DFT results

Task: estimate the LDA result for WVMo2Te8 in P3m1.
Answer: maximum site-projected spin moment 0.718 Bohr magnetons

Task: estimate the PBEsol result for NbVAs2Cl2 in P2/m (+3% biaxial strain in the (010) plane, other dimensions held).
Answer: maximum site-projected spin moment 1.536 Bohr magnetons, strain energy 12.58 meV atom⁻¹ and ⟨σ_∥⟩ (tension positive) 3.091 GPa

Q: What does PBE give for Cr2Sc5B2C5 in Cmmm?
A: The maximum site-projected spin moment is 0.000 Bohr magnetons.

Task: estimate the SCAN result for BiMnS2Cl in C2/m (+2% biaxial strain in the (001) plane).
Answer: maximum site-projected spin moment 4.484 Bohr magnetons

Task: estimate the PBEsol result for copper cobalt tin sulfide in C2 (on the lattice of Cu2CoSnSe4).
Answer: maximum site-projected spin moment 2.127 Bohr magnetons

As measured, unstrained SnMn3N (T1 tetragonal (c/a > 1)) has an ordered moment of 3.5 μB (for Mn, Mn(III) site, approximate, preliminary data, neutron diffraction).
Q: What does HSE06 give for SnMn3N in R-3m (+2.4% biaxial strain in the (0001) plane)?
A: The maximum site-projected spin moment is 3.437 Bohr magnetons.

Task: estimate the HSE06 result for M'-gadolinium tantalate.
Answer: maximum site-projected spin moment 6.843 Bohr magnetons

Q: What does r²SCAN give for CrKCsF5 in Cmcm?
A: The maximum site-projected spin moment is 2.840 Bohr magnetons.

Task: estimate the PBE+U result for V2CaGeO6 in Cc.
Answer: maximum site-projected spin moment 1.960 Bohr magnetons

Task: estimate the TASK result for MnCs2Se2 in Ibam.
Answer: maximum site-projected spin moment 4.446 Bohr magnetons

Task: estimate the LDA result for CoSbO4 in I-4m2 (-1.6% biaxial strain in the (100) plane) (remark: doubtful).
Answer: maximum site-projected spin moment 0.533 Bohr magnetons

Task: estimate the rev-vdW-DF2 result for VWSe2Te2 in P-6m2 (spins ferromagnetic).
Answer: maximum site-projected spin moment 0.748 Bohr magnetons

As measured, unstrained CsMnF3 (Pm-3m) has an ordered moment of 4.77 μB (for Mn, 10 K, neutron powder diffraction).
Q: What does PBE give for cubic CsMnF3 in Pm-3m (on the lattice of CsCdF3)?
A: The maximum site-projected spin moment is 4.466 Bohr magnetons.

Q: What does r²SCAN give for KMnAs3O9 in P-6c2?
A: The maximum site-projected spin moment is 4.540 Bohr magnetons.

Q: What does r²SCAN give for Fe6Pb4O13 in Fmm2?
A: The maximum site-projected spin moment is 3.950 Bohr magnetons.

Experiment gives MnGeO3 (R-3) an ordered moment of 4.6 μB (for Mn, 4.2 K, time-of-flight neutron powder diffraction).
Task: estimate the PBEsol result for ilmenite-type MnGeO3 in R-3.
Answer: maximum site-projected spin moment 4.279 Bohr magnetons

Task: estimate the PBE result for NiSnP2O8 in C2/m.
Answer: maximum site-projected spin moment 1.647 Bohr magnetons

Task: estimate the PBE result for Nb6V4Pt5 in P42/mnm.
Answer: maximum site-projected spin moment 0.000 Bohr magnetons

Q: What does PBE give for rutile VO2 in P42/mnm (remark: doubtful)?
A: The maximum site-projected spin moment is 1.051 Bohr magnetons.

Q: What does r²SCAN give for YCrTeO6 in P-31c?
A: The maximum site-projected spin moment is 2.850 Bohr magnetons.

Task: estimate the PBE+U result for Ca2CdCr3O9 in P21/m.
Answer: maximum site-projected spin moment 2.330 Bohr magnetons

Task: estimate the PW91 result for VHf3O8 in P-4m2 (at 6 GPa).
Answer: maximum site-projected spin moment 1.061 Bohr magnetons

Task: estimate the PBE result for MnCdS2 in Cm (+2.4% uniaxial strain along [100], other dimensions held).
Answer: maximum site-projected spin moment 4.218 Bohr magnetons, strain energy 3.150 meV atom⁻¹ and applied uniaxial stress (σ > 0 for tension) 1.885 GPa

Q: What does HSE06 give for Fe3TeO6 in R3?
A: The maximum site-projected spin moment is 4.154 Bohr magnetons.

Q: What does r²SCAN give for CuVSiO4 in Cmcm?
A: The maximum site-projected spin moment is 1.960 Bohr magnetons.

Task: estimate the PBE result for SnPbNi3 in R-3m.
Answer: maximum site-projected spin moment 0.000 Bohr magnetons

Task: estimate the PBEsol result for an atomically thin sheet of VSeTe (+1% biaxial strain in its plane).
Answer: maximum site-projected spin moment 1.027 Bohr magnetons

In experiments on TiCo2Sn (Fm-3m), the ordered moment is 1.03 μB (for Co, Moment per Co).
Task: estimate the PBE result for Heusler TiCo2Sn in Fm-3m.
Answer: maximum site-projected spin moment 1.053 Bohr magnetons, Hill-averaged Poisson ratio 0.297, polycrystalline longitudinal sound velocity 5.672 km/s, transverse sound velocity v_t of the polycrystalline aggregate 3.049 km/s and Debye temperature from elastic constants 419.4 K

Q: What does r²SCAN give for Ti2NbZrO8 in C222?
A: The maximum site-projected spin moment is 0.346 Bohr magnetons.

Task: estimate the HSE06 result for an atomically thin sheet of CrPSe4 (+1.5% biaxial strain in its plane).
Answer: maximum site-projected spin moment 3.141 Bohr magnetons

Task: estimate the PBE+U result for Ba4HfV3O12 in Cmmm.
Answer: maximum site-projected spin moment 1.470 Bohr magnetons

Q: What does r²SCAN give for Mn2Sr2GeO7 in P-421m?
A: The maximum site-projected spin moment is 3.670 Bohr magnetons.